First-principles data

Experimentally, GaAs (F-43m) has a band gap of 1.4 eV (300 K). HSE06@PBE gives wurtzite GaAs a calculated direct band gap of 1.119 eV. When InGaZnO4 (R-3m) is measured, the band gap is 3.27 eV (powder, optical gap). r2SCAN gives InGaZnO4 (space group R3m, No. 160) a calculated largest spacing between adjacent energy levels near the Fermi level of 1.557 eV and a calculated HOMO-LUMO energy gap ΔEHL of 1.557 eV. PBEsol gives the (10-10) facet of NaSnSb (space group P63mc, No. 186) (3.7 Å thin film) a calculated bandgap energy of 0.5 eV. MS2 predicts that neutral arsenic on the germanium site (site 2 of 2) in Ge3As4 (space group P31c, No. 159) (28-atom simulation cell, Ge-rich chemical potentials) (remark: doubtful: it includes the strain energy of another functional's geometry) has a ΔEf of 0.3 eV.